DFT results

Calculations on Sc4Hf2AlInC2 (I4/mmm, #139) with DFT (LDA) yield a DOS within ~0.4 eV of E_F of 0.411 states/eV per atom.

With hybrid DFT (HSE06), we obtain for phi-AgIn2 (I4/mcm, #140) (at 0.5 GPa) a mean atomic volume of 22.5 A^3/atom. When AgIn2 (I4/mcm) at ambient pressure is measured, the volume is 22.17 Å³/atom (diffraction).

With r2SCAN+SOC, we obtain for Ti3Sb (Pm-3n) a mean atomic volume of 17.6 A^3/atom. In the lab, it shows a volume of 17.76 Å³/atom (diffraction).

With DFT (LDA), we obtain for CuGa3P2Se2 (P-4m2) a calculated min. direct gap of 0.436 eV.